Computed values

Formula & Symmetry & Case & lab value & Method & Remark & Result \\
\hline
Li2YAlSeS3 & Pm, #6 & - & - & vdW-DF-cx & - & calculated energy gap 1.33 eV \\
Ag4Ti2S2Te3Se & P1 & - & - & PET-OMat-S (machine-learned potential) & - & ΔH_f -0.47 eV atom⁻¹ \\
Si7C & Pmm2, #25 & on the lattice of Ge7C & - & r2SCAN meta-GGA & without LO-TO splitting & highest Γ-point phonon frequency 619 cm-1 \\
BaGaH5 & F-43m, #216 & - & - & DFT-LDA & - & calculated energy gap 2.43 eV \\
NiAl4Si & P4/mmm & - & - & RPA@r²SCAN & - & ΔH_f -0.23 eV atom⁻¹ \\
Ba2SrZn & P4/mmm & - & - & DFT (PBEsol) & - & N(E) within ~0.2 eV of E_F 1.167 states/eV per atom; ⟨v_F⟩ 2.876 10⁵ m/s; G_VRH 10.15 GPa; Young's modulus (Voigt–Reuss–Hill average) 24.80 GPa; second-order elastic constant C11 33.07 GPa; second-order elastic constant C12 6.23 GPa \\
V2NbSb & Ama2, #40 & - & - & SevenNet-0 (machine-learned potential) & - & compression modulus 137 GPa \\
AlIn3P4 & P-43m, #215 & -3% uniaxial strain along [111], other dimensions held & - & DFT (PBEsol) & without LO-TO splitting & highest Γ-point phonon frequency 420 cm-1 \\
AgZn2Ga & R3m, #160 & +1.12% shear strain between [1-100] and [11-20] & - & PET-MAD-S 1.6 (machine-learned potential) & - & strain energy 0.100 meV per atom; τ 0.177 GPa \\
Nb2C & P-3m1, #164 & - & - & MS-B86bl & - & V/N 14.0 Å³ per atom \\
α-BiFeO3 & - & -2% biaxial strain in the (0001) plane & unstrained BiFeO3 (R3c): highest zone-centre phonon = 598.84 cm⁻¹ (E mode, highest Raman-active mode) & PBEsol0 & without LO-TO splitting & highest Γ-point phonon frequency 721 cm-1 \\
TiNb2Mo3 & Cmmm & - & - & mBEEF & - & N(E) within ~0.2 eV of E_F 0.996 states/eV per atom \\
YTiSi & P4/nmm & - & - & revTPSS & - & N(E) within ~0.2 eV of E_F 1.034 states/eV per atom \\
MgZnSe2 & Pmma & - & - & PET-MAD-S 1.6 (machine-learned potential) & - & ΔH_f -1.06 eV atom⁻¹ \\
Zr3C2As & P63/mmc, #194 & on the lattice of Ti3C2As & - & DFT (PBEsol) & - & phonon resistivity ρ_ph perpendicular to c at T = 300 K 25.54 μΩ-cm; 300 K lattice-scattering resistivity along c 13.52 μΩ-cm; EPC constant λ 0.466; electronic mean free path at T = 300 K 6.713 nm \\
NaAg3HfSe4 & P-43m, #215 & - & - & PET-OMAD-S (machine-learned potential) & - & compression modulus 33 GPa \\
LaHBrI & R3m & - & - & DFT-LDA & - & harmonic mean of the directional hole effective masses 1.304 m_e \\
Mg4Si3GeN8 & P1, #1 & - & - & PET-MAD-S 1.6 (machine-learned potential) & - & V/N 10.9 Å³ per atom \\
K3ScNb2O8 & P-3m1, #164 & - & - & SCAN+rVV10 & - & V/N 16.0 Å³ per atom \\
3R-MoS2 & R3m, #160 & -2% uniaxial strain along [1-100] & unstrained MoS2 (P63/mmc): highest zone-centre phonon = 470 cm⁻¹ (300 K, infrared reflectivity) & r²SCAN+D3(BJ) & without LO-TO splitting & highest Γ-point phonon frequency 475 cm-1 \\
InAlAsSb & Pmm2, #25 & -1.2% uniaxial strain along [010] & - & r2SCAN meta-GGA & - & strain energy 1.077 meV per atom; uniaxial tensile stress (negative in compression) -1.013 GPa \\
MgGa2SiN4 & I-42m, #121 & -3% biaxial strain in the (001) plane & - & DFT (PBEsol) & - & strain energy 14.84 meV per atom; half-trace of the in-plane stress tensor (compression negative) -7.413 GPa \\
ScPdP & P-62m, #189 & - & - & DFT (PBEsol) & - & second-order elastic constant C33 231.9 GPa; second-order elastic constant C44 87.13 GPa; Poisson's ratio from the Hill-averaged bulk and shear moduli 0.285; polycrystalline longitudinal sound velocity 6.210 km s⁻¹; shear sound speed (polycrystalline) 3.404 km s⁻¹; elastic Debye temperature θ_D 454.4 K \\
LaFeF6 & Fm-3m, #225 & -1.6% biaxial strain in the (110) plane & - & r2SCAN meta-GGA & without LO-TO splitting & highest Γ-point phonon frequency 625 cm-1 \\
Rb2KInI4 & P2/m, #10 & - & - & LAK & - & calculated energy gap 3.33 eV \\
orthorhombic Ta3N5 & - & - & formation enthalpy = -1.101 eV/atom (powder, high-temperature oxide melt drop solution calorimetry) & MS-B86bl & - & ΔH_f -0.87 eV atom⁻¹ \\
CaScPt2Al & I-4m2, #119 & - & - & DFT (PBEsol) & - & ΔH_f -1.00 eV atom⁻¹ \\
Ga4PAs3 & P3m1 & - & - & DFT (PBEsol) & - & lowest zone-centre optic mode frequency (negative when imaginary) 49.23 cm-1; direction-averaged lattice contribution to the thermal conductivity at 300 K 28.29 W/m-K; κ_L (⊥ c, 300 K) 30.41 W/m-K; orientation-averaged phonon thermal conductivity at 300 K for isotopically pure material 28.79 W/m-K \\
Ga6AlAsSb6 & Imm2, #44 & +1% uniaxial strain along [100] & - & PET-OMAD-S (machine-learned potential) & - & V/N 27.8 Å³ per atom \\
CsNbO3 & R3m, #160 & - & - & rSCAN & - & m_e* 1.56 m_e \\
Nb3VAu2 & P1, #1 & - & - & DFT (PBEsol) & - & calculated energy gap 0.00 eV \\
CsYCdSe3 & Cmcm, #63 & - & optical gap = 2.54 eV (for light along the 11.1 Å axis, at an unstated temperature, by optical absorption, on a single crystal) & vdW-DF3-opt2 & - & calculated energy gap 2.00 eV \\